Calculated properties

| Compound | Space group | Theory | Bulk modulus B_0 [GPa] | experiment |
|---|---|---|---|---|
| CeTi2O6 | C2/c | DFT (r2SCAN) | 148 | - |
| Ca₂Pd₅Cu₅ | #47 | DFT (r2SCAN) | 118 | - |
| ordered In₀.₂₅Al₀.₇₅P | #215 | DFT (r2SCAN) | 84 | - |
| Ca₃AlN₃ | #176 | DFT (r2SCAN) | 85 | - |
| ZrTiAl | #194 | DFT (r2SCAN) | 113 | - |
| YCu | Pm-3m | DFT (r2SCAN) | 75 | bulk modulus 70.1 GPa (single crystal, from measured single-crystal elastic constants) |
| Er₂Mg₃Ru | #123 | r2SCAN+rVV10 | 55 | - |
| tetragonal PWO | - | r2SCAN+rVV10 | 81 | bulk modulus 66 GPa (powder, equation of state fitted to measured pressure-volume data) |
| Al₃₁HfO₄₈ | #146 | DFT (r2SCAN) | 252 | - |
| cesium trifluoromethoxide | #14 | r2SCAN+rVV10 | 15 | - |
| OsBe₁₅Sn₁₆As₃₂ | #81 | DFT (r2SCAN) | 68 | - |
| ZnAlAsS | Pmn21 | r2SCAN+rVV10 | 77 | - |
| Tb₂In₃Pb₃ | #99 | r2SCAN+rVV10 | 62 | - |
| La3ScO6 | R-3 | DFT (r2SCAN) | 130 | - |
| Ni₃₁In | #139 | DFT (r2SCAN) | 208 | - |
| Mg₄PdGa₃ | #25 | DFT (r2SCAN) | 61 | - |
| Rb₃CuSe₂ | #167 | r2SCAN+rVV10 | 19 | - |
| PdPtTe3 | R-3m | r2SCAN+rVV10 | 64 | - |
| YAg3Cl6 | R-3 | DFT (r2SCAN) | 36 | - |
| ScSnTe3 | P21/m | DFT (r2SCAN) | 21 | - |
| CuPSe | #62 | r2SCAN+rVV10 | 81 | - |
| Y₂Cu₂Ag | #65 | r2SCAN+rVV10 | 80 | - |
| Li₄BaMg₂ | #139 | r2SCAN+rVV10 | 18 | - |
| Ag₈In₈OTe₁₅ | #5 | DFT (r2SCAN) | 40 | - |